[MACE-MPA-0 (machine-learned potential)] rhombohedral MnFe2Co (space group R-3m): volume = 11.2 Å³/atom
[GGA-PBEsol] rhombohedral InYN2 (space group R3m): volume = 16.7 Å³/atom
[GGA-PBEsol] tetragonal CoNiSi4 (space group P4/mmm), biaxial ε_∥ = +1%, (001) plane: volume = 12.8 Å³/atom
[PBE+D3(BJ)] tetragonal ZnSnO2 (space group P4mm): volume = 16.7 Å³/atom
[MACE-MPA-0+D3(BJ) (machine-learned potential)] tetragonal SrTiO3 (space group I4/mcm), -1% biaxial strain in the (001) plane: volume = 11.9 Å³/atom; vs expt.: unstrained SrTiO3 (I4/mcm): volume 11.84 Å³/atom (diffraction)
[GGA-PBE] monoclinic CuAlW2O8 (space group P2): volume = 10.7 Å³/atom
[GGA-PBEsol] monoclinic AgIn5Te8 (space group C2), external pressure of 2 GPa: volume = 32.1 Å³/atom
[rigid-ion Morse (force field)] tetragonal Ba2SrTi3O9 (space group P4/mmm), -1% uniaxial strain parallel to [001]: volume = 12.5 Å³/atom
[LDA] orthorhombic NiCdO4 (space group Imma): volume = 14.0 Å³/atom
[PBE+D3(BJ)] orthorhombic ZnTiO2Cl2 (space group Pmm2): volume = 16.7 Å³/atom
[PBE+D3(BJ)] WReS2Se2 (space group P3m1): volume = 18.3 Å³/atom
[GGA-PBE] tetragonal Mn2Co3Ni3 (space group P-4m2), -1% uniaxial strain parallel to [001]: volume = 11.1 Å³/atom
[PBE+D3] CsCl-type LiAu (space group Pm-3m): volume = 14.0 Å³/atom
[MACE-MPA-0 (machine-learned potential)] rhombohedral ScAlGa2O6 (space group R3): volume = 10.1 Å³/atom
[vdW-DF2] O3-type NaCoO2, +1.6% uniaxial strain parallel to [1-100]: volume = 10.3 Å³/atom
[GGA-PBEsol] cubic MgGdFe4 (space group F-43m) (remark: not the ground state): volume = 14.3 Å³/atom